## α-SrUO4 (11-20) surface, d_slab = 7.8 Å
HSE06 results
calculated smallest direct gap: 3.591 eV

## Pd4CuAgSn8 in C2/m
r²SCAN results
remark: doubtful: it includes the strain energy of another functional's geometry
energy of formation: -0.26 eV/atom

## ordered BeCl1.5I0.5 in Cm, Cu-on-Be substitution, substitution level 1/12
HSE06+D3(BJ) results
remark: doubtful: it includes the strain energy of another functional's geometry
substitution energy: 2.80 eV

## Cs5CuSb2 in R-3m
r2SCAN+rVV10 results
energy of formation: -0.52 eV/atom

## BaInP (100) surface in Pnma, d_slab = 15.2 Å
optB88-vdW results
remark: doubtful: it includes the strain energy of another functional's geometry
surface energy: 0.88 J/m2

## Cu2Sn3, (0001) surface slab, ~8 Å thick, outermost Cu replaced by Ni
HSE06 results
remark: doubtful: this k-mesh is coarse for a metal
work function: 4.08 eV

## Li2O in Pnma, P substituting for O, 12.5% P
PBEsol+SOC results
net spin moment of the cell: 0.998 μB
largest spin moment on one atom: 0.295 μB
largest orbital moment on one atom, in size: 0.003 μB

## ordered NbAs0.25P0.75 in Pmm2, Mo-on-Nb substitution (site 1 of 6), substitution level 1/16
BEEF-vdW results
substitution energy: 0.73 eV

## HfCuGeSi (101) surface in P4/nmm, d_slab = 10.3 Å
LDA results
calculated band gap: 0.00 eV

## In5P3Sb2 in C2, neutral Sb vacancy, 30-atom cell, from the pure elements
PBEsol results
defect formation energy: 2.32 eV

## Nb2Ni7 in C2/m
r²SCAN results
lattice constant a: 4.538 Å
lattice constant b: 7.999 Å
lattice constant c: 6.169 Å
density: 9.266 g/cm³
mean distance to the nearest neighbour: 2.382 Å
β of the conventional cell: 107.2 °

## Sr3As2 (0001) surface in P-3m1, d_slab = 20.2 Å
WC results
ionization energy: 2.32 eV

## Ru4Pd2Ni2Si5Ge3 in Cm
WC results
density of states within about 0.4 eV of the Fermi level: 0.348 states/eV per atom

## LiCl in P63/mmc
PBEsol results
volume: 16.2 Å³/atom
expt.: LiCl (Fm-3m): volume = 17.00 Å³/atom (diffraction)

## TbAu2Si2 in I4/mmm
HSE06 results
remark: doubtful: the run may have ended in a false, metastable or unconverged electronic or spin state
density of states within about 0.4 eV of the Fermi level: 0.673 states/eV per atom
spin polarisation near the Fermi level: -67.11 %

## TiV2Cr (110) surface in P4/mmm, d_slab = 4.1 Å
r²SCAN results
density of states within about 0.2 eV of the Fermi level: 1.328 states/eV per atom

## Ti5Co6Cu in Immm
PET-OMat-S (machine-learned potential) results
shear modulus (Hill average): 40.53 GPa
Young's modulus (Hill average): 112.3 GPa
Poisson's ratio (Hill average): 0.385
longitudinal speed of sound in a polycrystal: 5.511 km/s
transverse speed of sound in a polycrystal: 2.384 km/s
elastic Debye temperature: 343.3 K

## RbK2Cu3As2 in R-3m
r2SCAN50 results
calculated widest gap near the Fermi level: 4.302 eV
calculated gap between filled and empty levels: 4.302 eV

## CoNiB2 in C2/m
PBEsol results
density of states within about 0.4 eV of the Fermi level: 0.452 states/eV per atom
shear modulus (Hill average): 138.4 GPa
Young's modulus (Hill average): 360.4 GPa
Poisson's ratio (Hill average): 0.302
longitudinal speed of sound in a polycrystal: 8.066 km/s
transverse speed of sound in a polycrystal: 4.295 km/s

## BaSrW2O8 in I-4
r²SCAN results
hole mass (harmonic mean over directions): 2.702 m_e
shear modulus (Hill average): 30.13 GPa
Young's modulus (Hill average): 78.75 GPa
energy of mixing from BaWO4 and SrWO4 in the I41/a structure: 9.604 meV/atom
Poisson's ratio (Hill average): 0.307
longitudinal speed of sound in a polycrystal: 4.141 km/s

## ZrTi2Mn (110) surface in P4/mmm, d_slab = 4.2 Å
LDA results
density of states within about 0.2 eV of the Fermi level: 1.186 states/eV per atom

## SrNi4O8 in R-3m, Pt-on-Ni substitution (site 1 of 2), substitution level 1/8
r²SCAN results
net spin moment of the cell: 3.991 μB
largest spin moment on one atom: 1.681 μB

## KPbBi (10-10) surface in P6_3mc, d_slab = 4.0 Å
r²SCAN results
surface energy: 0.36 J/m2

## TiAl7 in C2/m, neutral Al vacancy (site 4 of 4), 32-atom cell
HSE06 results
density of states within about 0.4 eV of the Fermi level: 0.413 states/eV per atom

## CdCN2 in R-3m, Pb-on-Cd substitution, substitution level 1/13
PBEsol results
substitution energy: 0.37 eV

## W3MoS7Se in Pm, 2D sheet, layer number N = 1
LDA results
remark: doubtful
ionization energy: 5.85 eV

## MoW3Cr2Pd2N2 in Fmmm
OFR2 results
remark: doubtful: it includes the strain energy of another functional's geometry
energy of formation: -0.10 eV/atom

## WMoRh2 in Pmm2, neutral W-on-Rh antisite (site 2 of 2), 32-atom cell, from the pure elements
r2SCAN+rVV10+SOC results
defect formation energy: 1.73 eV

## Ti3TaWC5 in R3m, neutral Ti antisite on the Ta site, periodic cell with 40 atoms
PBEsol results
density of states within about 0.4 eV of the Fermi level: 0.297 states/eV per atom

## Mg2Sc3Ag3 in P-1, neutral Ag antisite on the Sc site (next to 6 Ag, 4 Mg and 4 Sc), periodic cell with 32 atoms
WC results
density of states within about 0.4 eV of the Fermi level: 0.806 states/eV per atom

## NbPd2, (010) surface slab, film thickness ~10 Å
PBEsol results
calculated band gap: 0.00 eV

## La2LuScO6 in P-6m2, F substituting for O (next to 3 Lu), 1 in 24
PBEsol results
remark: doubtful: the cell, or its vacuum, may be too small for this result
substitution energy: 0.93 eV